Simulation summary

AgBr₈In₂Rb in P1̄, at 4 GPa; HSE06@PBE; computed direct gap Eg,dir: 2.124 eV
CdZnSSe in Pmc21, +1.2% uniaxial strain along [010]; PBEsol; computed direct gap Eg,dir: 0.914 eV; vs lab value: Cd0.5Zn0.5S0.5Se0.5 (wurtzite, P63mc): band gap = 2.43 eV (film, 300 K, optical transmission)
calcite-type scandium borate in R3̄c, +3.6% shear strain between [0001] and [1-100]; vdW-DF-cx; computed direct gap Eg,dir: 4.285 eV
S₄TiZr in P4̄m2; HSE06; computed direct gap Eg,dir: 1.110 eV
Mg₅S₆Zn in C2/m; HSE06@PBE; computed direct gap Eg,dir: 3.257 eV
BaSnO3 in Imma, +1.6% uniaxial strain along [001], other dimensions held; HSE06@PBE; computed direct gap Eg,dir: 2.275 eV; vs lab value: unstrained BaSnO3 (cubic perovskite, Pm-3m): smallest direct gap = 3.1 eV (single crystal, optical transmission)
SSeZn₂ in P4̄m2, +2.4% biaxial strain in the (110) plane, other dimensions held; HSE06; computed direct gap Eg,dir: 2.389 eV
silver bromide, sheet; HSE06; computed direct gap Eg,dir: 3.013 eV
wurtzite CuI in P63mc; PBE0; computed direct gap Eg,dir: 2.903 eV; vs lab value: CuI (sphalerite, F-43m): band gap = 2.95 eV (298 K, direct)
Sn2SSe3 in P3m1; HSE06; computed direct gap Eg,dir: 1.579 eV
MgSnO2 in P4mm; r2SCAN+D3(BJ); computed direct gap Eg,dir: 2.321 eV
BiSbSeTe2 in Cm; r2SCAN+D3(BJ); computed direct gap Eg,dir: 0.446 eV
anatase hafnia; HSE06; computed direct gap Eg,dir: 6.313 eV; vs lab value: HfO2 (monoclinic, P21/c): smallest direct gap = 5.61 eV (powder, 300 K, diffuse reflectance)
KNaNbO₆Ta in Pmmm, -1.6% biaxial strain in the (100) plane; PBEsol; computed direct gap Eg,dir: 1.920 eV
C in Fd-3m; HSE06; computed direct gap Eg,dir: 7.006 eV; vs lab value: smallest direct gap = 7.02 eV (diamond, single crystal, 295 K, type IIb, optical)
orthorhombic germanium monosulfide in Pnma; LAK; computed direct gap Eg,dir: 1.546 eV; vs lab value: smallest direct gap = 1.7 eV (single crystal, 20 K, photoreflectance)
Pb₂SSe in P4/mmm; WC (remark: doubtful: the gap is so narrow that the bands may be crossed or inverted); computed direct gap Eg,dir: 0.062 eV; vs lab value: PbS0.5Se0.5 (alloy, Fm-3m): band gap = 0.33 eV (300 K)
GeO₄Si in Cmmm, +3% uniaxial strain along [010]; GW (G0W0 from LDA); computed direct gap Eg,dir: 5.164 eV
BiLi₂NbO₆ in R3, -2% biaxial strain in the (0001) plane; r2SCAN; computed direct gap Eg,dir: 2.003 eV
HfS₈Zr₃ in P1; TPSS; computed direct gap Eg,dir: 1.144 eV
rock-salt scandium nitride in Fm3̄m; MS2; computed direct gap Eg,dir: 1.216 eV; vs lab value: smallest direct gap = 2.1 eV (rock-salt)
monoclinic Li₂MnO₃; LDA+U; computed direct gap Eg,dir: 2.908 eV; vs lab value: optical gap = 2.03 eV (roughly, at an unstated temperature, from the optical absorption edge)
HfO₈Ti₂Zr in I4̄, +2.4% biaxial strain in the (001) plane, other dimensions held; PBE; computed direct gap Eg,dir: 3.108 eV
LuNbO4 in P-4m2; PBEsol (remark: doubtful); computed direct gap Eg,dir: 2.129 eV